* orthorhombic CrTa11 [No. 65], +0.8% biaxial strain parallel to (001): MACE-MPA-0 (machine-learned potential) V/N 17.7 Å3/atom
* triclinic In4Na4As3P [No. 1]: sX-LDA calculated E_g 0.47 eV
* NbSnPt2S8 [C2/m]: HSE12 density of states N(E) averaged over approximately E_F ± 0.4 eV 0.141 states/eV per atom
* tetragonal ZnRu3Si2 [No. 123], 12 GPa: PBEsol V/N 12.1 Å3/atom
* trigonal Ni2IrV2Si4 [No. 156], ε_[0001] = -1%, uniaxial: PBEsol unit cell dimension a 3.840 angstrom, lattice constant c 9.885 angstrom, calculated density 6.889 g cm⁻³, average distance from each atom to its closest neighbor 2.355 angstrom, minimum distance from Ni to its nearest neighbors 2.318 angstrom, d_max from Ni to its first coordination shell 2.403 angstrom
* cubic Al4AgCo3 [No. 229]: MACE-MPA-0 (machine-learned potential) bulk modulus B 163 GPa
* tetragonal Al3Fe4Mn [No. 123], ε_[001] = +2%, uniaxial: r²SCAN (remark: doubtful: it relaxed to a cell whose proportions differ from the given one's by over 8%) V/N 12.9 Å3/atom
* monoclinic Co2Ir3W [No. 12], ε_[001] = -1.5%, uniaxial: MACE-MPA-0 (machine-learned potential) E_strained − E_unstrained 2.491 meV atom⁻¹, uniaxial normal stress (compression negative) -3.801 GPa
* tetragonal Ir6VSc [No. 123]: TPSS (remark: doubtful: it includes the strain energy of another functional's geometry) formation energy -0.56 eV/atom
* ZrGa2F8 [C2/m], on the lattice of TiGa2F8: HSE06 calculated E_g 5.31 eV
* rhombohedral Ga2BaGeO6 [No. 148], R-3 configuration, 33% heteroatomic pairs: PBEsol E_rel (reference: R-3 ordering, 67% unlike pairs) 76.51 meV atom⁻¹
* triclinic In2MgSeSTe2 [No. 1], P1 configuration, 67% heteroatomic pairs: r²SCAN V/N 31.8 Å3/atom
* triclinic C14H22CuN4 [No. 2], 0.5 GPa: r²SCAN+D3(BJ)-ATM (remark: doubtful: the cell isn't fully relaxed) calculated E_g 1.56 eV
* La2CoGa8 [P4/mmm], -2% uniaxial strain along [100]: r²SCAN calculated E_g 0.00 eV
* hexagonal titanium ditelluride [No. 194]: LDA V/N 25.3 Å3/atom; vs measured: TiTe2 (P-3m1): volume 26.76 Å³/atom (diffraction)
* chrysene (C18H12), 1 GPa: SCC-DFTB+LJ (tight binding) calculated minimum vertical band gap 2.872 eV; vs measured: C18H12 (C2/c) at ambient pressure: optical gap 3.3 eV (20 K, transmission EELS)